1. cubic perovskite CaO3Zr: hybrid DFT (HSE06) calculated least direct gap 5.33 eV
2. CdP2Sn chalcopyrite, using the r2SCAN-rVV10 relaxed structure: QSGW with the vertex calculated least direct gap 1.20 eV; vs measured: band gap 1.17 eV (chalcopyrite)
3. chalcopyrite AgAlS2 (I-42d), on the r2SCAN structure: HSE06 with spin-orbit coupling calculated least direct gap 3.15 eV; vs measured: band gap 3.13 eV (single crystal, room-temperature gap)
4. B3Ba5FO9 (Pnma), structure relaxed at the r²SCAN level: hybrid DFT (HSE06) calculated least direct gap 5.68 eV; vs measured: optical gap 5.3 eV (orthorhombic, Sr5(BO3)3F type, single crystal, 300 K, optical absorption)
5. In2Te3 (Imm2): B3LYP calculated least direct gap 1.19 eV; vs measured: In2Te3 (F-43m): smallest direct gap 1.14 eV (298 K)
6. chalcopyrite As2GeZn, structure relaxed at the r²SCAN level: G₀W₀@PBE calculated least direct gap 0.72 eV; vs measured: band gap 1.15 eV
7. gurimite (Ba3O8V2): BEEF-vdW calculated least direct gap 3.84 eV; vs measured: band gap 3.8 eV (powder, diffuse reflectance)
8. Ag2In2GeSe6 (Cc): PBE0 calculated least direct gap 2.13 eV; vs measured: optical gap 1.59 eV (single crystal, 200 K)
9. Tm2CdS4 (Fd-3m): LAK (remark: 4f levels left out) calculated least direct gap 1.98 eV; vs measured: band gap 2.4 eV (spinel)
10. ClI (P21/c): DFT (PBEsol) calculated least direct gap 1.83 eV
11. Bi2ZnB2O7 (Pba2): DFT (PBE) calculated least direct gap 2.70 eV
12. rock-salt CsF, structure relaxed at the r²SCAN level: HLE17 calculated least direct gap 7.54 eV
13. M-type hexaferrite BaFe12O19: r2SCANh calculated least direct gap 2.62 eV
14. Cs2SnI6 (Fm-3m), on the r2SCAN+rVV10 structure: r2SCAN0 calculated least direct gap 1.58 eV
15. B12Ga3IK3S12Sm (P6322), structure relaxed at the r²SCAN level: CAM-B3LYP (remark: 4f levels left out) calculated least direct gap 6.40 eV; vs measured: optical gap 2.35 eV (diffuse reflectance)
16. BiSbSe2Te (R3m): B3LYP (remark: it relaxed far from the starting structure) calculated least direct gap 1.93 eV; vs measured: BiSbSe2Te (tetradymite solid solution, R-3m): band gap 0.3 eV (77 K, scanning tunneling spectroscopy)